formula, symmetry, system, measured, functional, volume [Å³ per atom]
Ca3AsIBr2, P4/mmm, -, -, TM, 30.7
Ti4InC2Se, P-6m2, -, -, GGA-PBEsol, 13.9
TaNb2P3, Imm2, -, -, SevenNet-l3i5+D3(BJ) (machine-learned potential), 15.5
VN, P-62m, -, "VN (Fm-3m): volume = 8.82 Å³/atom (293 K, diffraction)", SevenNet-0 (machine-learned potential), 9.3
InAl5P6, C222, -, -, PET-OMAD-S (machine-learned potential), 21.2
Cd4Zn2SeS3Te2, C2, -3% (001) biaxial strain, -, GGA-PBEsol, 25.5
LaRh, P21/m, -, -, BLYP, 25.7
SrCaCl4, P4/nmm, 2 + 2 superlattice, -, PET-MAD-S 1.6 (machine-learned potential), 26.7
HgGa2Se2, C2/m, -, -, GGA-PBEsol, 26.3
SrNiCuAl, R3m, -, -, rVV10, 20.7
Cu2SiTe3, Cm, -, -, GGA-PBEsol, 25.4
GeSe2 (germanium diselenide), I4_1/amd, -, -, AM05, 21.0